First-principles data

Calculations on hexagonal close-packed Mg (under biaxial strain of -1.5% in the (0001) plane) with GGA-PBE yield a cell volume per atom of 22.8 Å3/atom. When unstrained Mg (P63/mmc) is measured, the volume is 23.24 Å³/atom (diffraction).
With GGA-PBEsol, we obtain for face-centered cubic Pt a cell volume per atom of 15.0 Å3/atom. When it is measured, the volume is 15.09 Å³/atom (diffraction).
With GGA-PBEsol, we obtain for TaReMoP3 [No. 174] a cell volume per atom of 14.4 Å3/atom.
With GGA-PBE, we obtain for Li [No. 229] (relaxed from I-43d) a cell volume per atom of 20.4 Å3/atom. When Li (Im-3m) is measured, the volume is 21.05 Å³/atom (20 K, diffraction).
With r2SCAN+rVV10, we obtain for rock salt RbI [No. 225] a cell volume per atom of 49.0 Å3/atom. Experimentally, it has a volume of 49.21 Å³/atom (diffraction).
With PET-OMAD-S (machine-learned potential), we obtain for ZnCd3Se4 [P-43m] a cell volume per atom of 26.6 Å3/atom.
With PET-OMAD-S (machine-learned potential), we obtain for LaYNb2O8 [No. 5] a cell volume per atom of 13.0 Å3/atom.
Calculations on 2H-SiC (under uniaxial strain of +1.2% in the [0001] direction) with revPBE yield a cell volume per atom of 10.8 Å3/atom. Measurements on unstrained SiC (P63mc) find a volume of 10.34 Å³/atom (diffraction).
With PET-MAD-S 1.6 (machine-learned potential), we obtain for TiMoN2 [No. 44] (under biaxial strain of -1.6% in the (001) plane) a cell volume per atom of 9.6 Å3/atom.
Calculations on Sb3AlP4 [No. 115] with GGA-PBEsol yield a cell volume per atom of 25.3 Å3/atom.
Calculations on SrTl [Pm-3m] with GGA-PBEsol yield a cell volume per atom of 32.6 Å3/atom. Experimentally, SrTl (Pm-3m) has a volume of 32.92 Å³/atom (diffraction).
Calculations on orthorhombic PtSi with PET-OMAD-S (machine-learned potential) yield a cell volume per atom of 14.9 Å3/atom. Experiment gives it a volume of 14.79 Å³/atom (diffraction).